Simulation summary

The (021) surface of C11H15BF2 (P-1) was studied in r2SCAN+rVV10, where its surface energy equals 0.14 J m-2.
Within r2SCAN+rVV10, zinc telluride (ZnTe) is found to have a bulk modulus B<sub>0</sub> of 52 GPa. In the lab, it shows a bulk modulus of 50.9 GPa.
Within r2SCAN, beta-MoGe2 (I4/mmm) is found to have a ΔE<sub>f</sub> of -0.10 eV atom⁻¹.
Within r2SCAN, the NdTa<sub>2</sub>O<sub>6</sub>F (110) surface (Imma, no. 74) (remark: 4f levels left out) is found to have a valence band maximum below the vacuum level of 7.67 eV.
Within r2SCAN, the BiCo<sub>2</sub>O<sub>6</sub> (0001) surface (P-31m, no. 162) is found to have a work function Φ of 5.03 eV.
Within r2SCAN+U, chromium oxide trifluoride (CrOF<sub>3</sub>) (P4<sub>1</sub>, no. 76) is found to have a largest atomic magnetic moment of 0.89 Bohr magnetons, a magnetisation μ<sub>0M</sub> of 0.20 T and a FM stabilisation energy against the most favourable competing order of 2 meV per magnetic atom.
Y<sub>4</sub>Rh<sub>7</sub>As<sub>6</sub> (Im-3m, no. 229) was studied in the RPA on formation and cohesion (on r2SCAN's orbitals) (remark: from grey As), where its formation energy E<sub>f</sub> at the RPA level equals -1.08 eV atom⁻¹.
BaZn(CO3)2 (R3) was studied in r2SCAN+rVV10, where its shear modulus G equals 27 GPa and its Young's modulus (Y) equals 74 GPa.
sodium aluminum sulfate (NaAl(SO<sub>4</sub>)<sub>2</sub>) (C2/m, no. 12) was studied in HSE06, where its computed electronic band gap equals 7.92 eV.
Within diffusion Monte Carlo on cohesion (with LDA's fixed nodes, against r2SCAN+rVV10), Sr2AsI (R-3m) is found to have a DMC correction to E<sub>coh</sub> of -0.17 eV atom⁻¹.
C<sub>18</sub>S<sub>2</sub>F<sub>10</sub> (P-1, no. 2) was studied in r2SCAN+D4, where its average volume per atom equals 12.1 A^3/atom. In the lab, it shows a volume of 12.09 Å³/atom (90 K, diffraction).
ZrSiPo (P4/nmm, no. 129) was studied in r2SCAN+rVV10, where its average volume per atom equals 24.0 A^3/atom.